* Zr₃Ga₃Al₂ [No. 47], +1.5% isotropic strain within the (100) plane: hybrid DFT (HSE06) calculated bandgap energy 0.00 eV
* Hf₂ZrSe₄Te₂ [No. 164], +0.5% isotropic strain within the (0001) plane: DFT (LDA) calculated bandgap energy 0.00 eV
* chalcopyrite MgGeAs₂, +1.2% isotropic strain within the (100) plane: DFT (PBEsol) calculated bandgap energy 0.63 eV
* Mo₃VSe₈ [No. 44]: rev-vdW-DF2 calculated bandgap energy 0.00 eV
* SrRuO₃ [No. 11]: DFT (PBEsol) calculated bandgap energy 0.66 eV [measured: SrRuO3 (Pnma): band gap 0 eV (a metal, no gap)]
* LaMnSb2 [P4/nmm], on the lattice of YMnSb2: hybrid DFT (HSE06) calculated bandgap energy 0.00 eV
* BaSrY₂O₅ [No. 2]: optPBE-vdW calculated bandgap energy 3.16 eV
* AgSb₂Br₁₂ [No. 2]: PBEsol+D3(BJ) calculated bandgap energy 0.00 eV
* Nb₃MoN₄ [No. 187]: rSCAN calculated bandgap energy 0.00 eV
* CoRu₂Sb [No. 225], +1% isotropic strain within the (111) plane: hybrid DFT (HSE06) calculated bandgap energy 0.00 eV
* IrCuC₄ [No. 65], constrained to the IrCuO₄ lattice: HISS calculated bandgap energy 0.00 eV
* CoNi5 [P2/m], +1.5% biaxial strain in the (100) plane: PBEsol+SOC calculated bandgap energy 0.00 eV
* ZrTi₅AlAs₂ [No. 38], constrained to the Hf₅ZrAlAs₂ lattice: DFT (PBEsol) calculated bandgap energy 0.00 eV
* NaNi₂In₂ [No. 12], constrained to the SrNi₂In₂ lattice: hybrid DFT (HSE06) calculated bandgap energy 0.00 eV
* GeC [No. 156], P = 2 GPa: DFT (PBEsol) calculated bandgap energy 1.85 eV
* Sc₂Al₃BN₆ [No. 146]: hybrid DFT (HSE06) calculated bandgap energy 4.57 eV
* InBr [No. 221]: GW (G0W0@HSE06) calculated bandgap energy 2.24 eV [measured: InBr (Cmcm): band gap 2.13 eV (single crystal, 2 K, wavelength-modulated absorption)]
* TiMo [No. 12]: DFT (r2SCAN) calculated bandgap energy 0.00 eV
* GdNbO4 [C2/c], +2% biaxial strain in the (001) plane: hybrid DFT (HSE06) (remark: doubtful: the k-points may have missed a band edge, or a crossing of bands) calculated bandgap energy 5.27 eV [measured: unstrained GdNbO4 (monoclinic fergusonite, C2/c): band gap 4.93 eV (powder, UV-vis diffuse reflectance)]
* Pd4InSn2Sb [I4/mmm]: hybrid DFT (HSE06) calculated bandgap energy 0.00 eV
* Sc₂InSe [No. 160], constrained to the Sc₂InS lattice: hybrid DFT (HSE06) calculated bandgap energy 0.00 eV
* BaHfP₂O₈ [No. 164]: DFT (LDA) calculated bandgap energy 4.37 eV
* Mg2AsN3 [Cmce], on the lattice of Mg2PN3: DSH calculated bandgap energy 4.60 eV
* SmOBr [R-3m]: DFT (PBEsol) calculated bandgap energy 0.00 eV
* YBiO₄ [No. 141], -0.8% isotropic strain within the (001) plane: hybrid DFT (HSE06) calculated bandgap energy 2.48 eV
* RuCu3Al6 [P3m1], +3.6% shear strain between [1-100] and [0001]: DFT (PBEsol) calculated bandgap energy 0.00 eV
* ZnN6 [C2], +2.4% biaxial strain in the (010) plane: r2SCAN-L calculated bandgap energy 3.74 eV
* Ga₂S₃ [No. 109], uniaxial strain ∥ [001]: -1%: PBEsol+D3 calculated bandgap energy 2.75 eV [measured: unstrained Ga2S3 (Cc): band gap 3.4 eV]
* ordered LaGe₀.₂₅Si₀.₇₅ [No. 25], biaxially strained by +1.5% in the (001) plane, cell otherwise fixed: DFT (PBEsol) calculated bandgap energy 0.00 eV
* C₁₇H₁₅NO₄ [No. 1]: HSE06+D3(BJ) calculated bandgap energy 3.52 eV
* Bi₁₂HfO₂₀ [No. 197], +3.6% isotropic strain within the (001) plane: MGGAC calculated bandgap energy 2.90 eV
* Sc₂H₂FBr₃ [No. 156], shear strain of +4.5% between the [112̄0] and [0001] directions: rev-vdW-DF2 calculated bandgap energy 2.81 eV